First-principles data

Tb₂O₃ (P3̄m1) (-1% isotropic strain within the (0001) plane) was studied in HSE06 hybrid DFT, where its magnetic moment equals 2.40 μB/atom.
Within GGA-PBEsol, AlB2-type CrB₂ (P6/mmm) is found to have a near-Fermi-level density of states (DOS, window half-width ≈ 0.2 eV) of 0.861 states/eV per atom, an average vF of 2.632 10⁵ m/s, a spin polarisation in the vicinity of the Fermi level of 58.00 %, a maximum local spin moment of 0.645 Bohr magnetons, a spin-orbit-induced magnetic anisotropy energy (positive for an easy axis) of 0.021 meV per atom and a magnetocrystalline anisotropy constant K (K > 0 for an easy axis) of 0.462 MJ/m³. Experiment gives it an ordered moment of 0.5 μB (hexagonal C32 (AlB2-type), single crystal, for Cr, neutron scattering).
Within MACE-MPA-0 (machine-learned potential), YbLiSi (P6̄m2) is found to have a V/N of 20.5 Å^3/atom.
PbB₂O₃F₂ (P31m) was studied in RPA@r2SCAN, where its formation energy from the elements equals -2.58 eV/atom.
Sr2Ni6Sn (C2/m) (+1% uniaxial strain along [100]) was studied in GGA-PBEsol, where its calculated Eg equals 0.00 eV.
Sn₄Cu₂Ni (R3̄m) (-3% isotropic strain within the (0001) plane) was studied in r2SCAN meta-GGA, where its lattice parameter a equals 4.081 angstrom, its cell parameter along the c axis equals 27.46 angstrom, its density equals 8.307 g/cm³, its mean nearest-neighbor separation equals 2.574 angstrom, its shortest bond length from Ni to its first coordination sphere equals 2.520 angstrom and its maximum first-shell Ni–neighbour separation r_max equals 2.613 angstrom.
Within r2SCAN meta-GGA, Ir₂Ge₃ (C2/c) is found to have a formation energy from the elements of -0.30 eV/atom.
Within rVV10, r-BN (R3m) (applied [11̄00]–[112̄0] shear of +1.5%) (remark: doubtful) is found to have a reciprocal of the direction-averaged inverse hole effective mass of 0.941 m0.
ordered W₀.₇₅Mo₀.₂₅Se₁.₅Te₀.₅ (Pmm2) (applied [010]–[001] shear of +4.5%) was studied in r2SCAN+D3(BJ), where its reciprocal of the direction-averaged inverse hole effective mass equals 0.604 m0, its strain energy per atom equals 2.236 meV per atom and its shear stress σs equals 0.654 GPa.
Within PET-OMat-S (machine-learned potential), Ni₄CoRu₃ (P4/mmm) is found to have a formation energy from the elements of 0.15 eV/atom.
ZnNiCoZr (F222) (-3% isotropic strain within the (110) plane) was studied in PET-OMat-S (machine-learned potential) (remark: doubtful: it relaxed to a cell whose proportions differ from the given one's by over 8%), where its strain energy per atom equals 2.784 meV per atom and its mean biaxial stress (tension positive) equals -0.623 GPa.
In₂NiCu₃Au₂ (Amm2) was studied in MS-B86bl (remark: doubtful: it includes the strain energy of another functional's geometry), where its formation energy from the elements equals -0.06 eV/atom.